DFT results

Rb4Mg3F10 [I4/mmm]; r²SCAN; shear modulus 31.7 GPa; Young's modulus 81 GPa
SnTe2 [P-3m1], (01-13) surface; r²SCAN+rVV10; work function 5.00 eV
Sb4As2Se3 [C2/m]; r²SCAN+rVV10; magnetic moment 0.00 μB/atom
LaNiAg [Pnma]; r²SCAN; magnetic moment 0.00 μB/atom
Ag2HgSI2 [Cmc2_1], (110) slab; r²SCAN+rVV10; surface energy 0.23 J/m2
LaAl3Ge3 [R-3]; r²SCAN; density 4.41 g/cm³; energy above competing phases 9 meV/atom; cohesive energy 4.15 eV/atom; states at Fermi level 0.04 per eV per atom
V2O2(OH)3 [Cm]; r²SCAN+U+rVV10; exfoliation energy 77.2 meV/Å²
ordered GeTe0.25Se0.75 [R3m]; the study of doping limits (r²SCAN+rVV10, against HSE06's band edges); p-type doping limit above the valence-band top -0.70 eV
ordered Hg0.25Zn0.75S [Pmn2_1]; HSE; theoretical band gap 2.46 eV
AgMg2AlTe4 [I-42m]; HSE; complexity factor of the holes in HSE06 0.8; hole mass in HSE06, in the lightest direction 0.66 mₑ; hole mass in HSE06, in the heaviest direction 0.95 mₑ; least vertical distance from the holes' band to the next, near its edge, in HSE06 0.05 eV; assured complexity factor of the holes in HSE06 0.8; assured density-of-states mass of the holes in HSE06 0.74 mₑ
Dy2FeN3 [Immm], Cu in an interstitial position; r²SCAN (remark: 4f moments left out); volume that one added Cu atom takes up 12.7 Å³; change of the cell's net moment with one Cu atom added 0.00 μB
Zn2InSbO6 [R3], (11-20) slab; r²SCAN; surface energy 1.49 J/m2
NaLa2TaO6 [P2_1/c]; DD-RSH-CAM; theoretical band gap by DD-RSH-CAM 6.98 eV
V2O3(SO4)2 [C2/c]; r²SCAN; shear modulus 23 GPa; Young's modulus 57 GPa
CaF2-type CoSi2; r²SCAN; formation energy -0.40 eV/atom [measured: formation enthalpy -102.9 kJ/mol]
Ca7Pt24GeO48 [Cmm2]; HSE; volume 11.7 Å³/atom
Sr7Cu16ZnO24 [Cm]; r²SCAN+U; largest atomic moment 0.59 μB; magnetisation 0.00 T
Nd4GeSe3 [I4/mmm]; r²SCAN+rVV10 (remark: 90% if the elements aren't told apart); share of the equilibrium shape on its main form of face 60 %
perovskite BaZrS3 [Pnma]; HSE; theoretical least direct gap 1.80 eV; theoretical band gap with spin-orbit coupling 1.75 eV [measured: band gap 1.83 eV (distorted perovskite, powder, diffuse reflectance and transmittance), band gap 1.85 eV (distorted perovskite, ceramic, optical measurement)]
CrTa3Se6 [P6_322]; r²SCAN; formation energy -0.93 eV/atom
Na2Mn3O7 [P-1]; r²SCAN+U (remark: the magnetic order is undecided); largest atomic moment 2.60 μB; magnetisation 0.76 T; lead of parallel spins over the best other order 0.0 meV per magnetic atom
WC-type NbN [P-6m2]; r²SCAN; magnetic moment 0.00 μB/atom
TaZnAl [Amm2], (011) surface; r²SCAN; surface energy 2.18 J/m2
Cd2Sb2O7 [Imma]; r²SCAN; shear modulus 87 GPa; Young's modulus 223 GPa